First-principles data

Pd2CoNiO4 [P2/m, #10] by DFT-PBEsol -> density of states within about 0.2 eV of the Fermi energy 0.532 states/eV per atom, spin polarisation in the vicinity of the Fermi level 47.70 %, maximum site-projected spin moment 0.586 μB
HfZrSe3Te, sheet, +1% biaxial strain in its plane by DFT-PBEsol (remark: doubtful) -> density of states within about 0.2 eV of the Fermi energy 0.105 states/eV per atom
Zr2V [P-6m2] by SevenNet-0 (machine-learned potential) -> C44 16.97 GPa, Voigt-Reuss-Hill Poisson ratio ν_VRH 0.405, longitudinal acoustic velocity (polycrystalline average) 4.432 km s⁻¹, transverse elastic wave velocity in the polycrystal 1.773 km s⁻¹, Debye temperature (elastic) 219.5 K
Mn3Ni3SbP2 [P-6, #174] by DFT-r2SCAN -> total magnetic moment per atom 1.16 μB/atom
Ge3Si3N8 [R-3m] by WC -> m_h* (harmonic average over directions) 0.629 m_e
Ge2Si5C5 [Cm, #8], shear strain of +2.25% between the [010] and [100] directions by rVV10 -> density of states within about 0.4 eV of the Fermi energy 0.140 states/eV per atom, ΔE vs. the undeformed cell 0.089 meV per atom, shearing stress 0.067 GPa
trigonal Se, ε_[1-100] = -1.5%, uniaxial by PET-OMAD-S+D3(BJ) (machine-learned potential) -> volume per atom 22.2 Å³/atom [experimental value: unstrained Se (P3121): volume 27.26 Å³/atom (diffraction)]
CsLi2CuS2 [P-6m2, #187] by DFT-r2SCAN -> calculated band-gap energy 0.00 eV
Na2Zn2O3 [P2_1/c, #14], -3.6% biaxial strain in (100), no Poisson relaxation by PBEsol+D3(BJ) -> calculated band-gap energy 1.21 eV
Y2O2Te [I4/mmm, #139] by DFT-PBEsol -> m_h* (harmonic average over directions) 0.406 m_e
NiTa2P3F3 [Cm, #8] by DFT-r2SCAN (remark: doubtful: it includes the strain energy of another functional's geometry) -> heat of formation -1.25 eV/atom
4H-SiC, +2.4% biaxial strain in (0001), no Poisson relaxation by GW (G0W0 from PBEsol) -> calculated E_g (direct) 4.188 eV [experimental value: unstrained SiC (cubic, F-43m): smallest direct gap 6.0 eV (300 K)]
Pd3Pb2Se2 [R-3m, #166] by r²SCAN+rVV10 -> density of states within about 0.2 eV of the Fermi energy 0.366 states/eV per atom
Cs3NbO8 [I-42m, #121], same cell size and shape as Rb3NbO8 by r²SCAN+D3(BJ) -> average electronic part of the relative permittivity 3.084, directionally averaged long-wavelength refractive index 1.756, birefringence (n_e − n_o) 0.013
Hf2ZrTiO8 [Cm, #8] by DFT-PBEsol -> volume per atom 13.3 Å³/atom
Cd5HgS3Se3 [P3m1, #156] by DFT-r2SCAN -> C13 39.61 GPa, C33 87.44 GPa, C44 13.50 GPa, Voigt-Reuss-Hill Poisson ratio ν_VRH 0.370, longitudinal acoustic velocity (polycrystalline average) 3.699 km s⁻¹, transverse elastic wave velocity in the polycrystal 1.680 km s⁻¹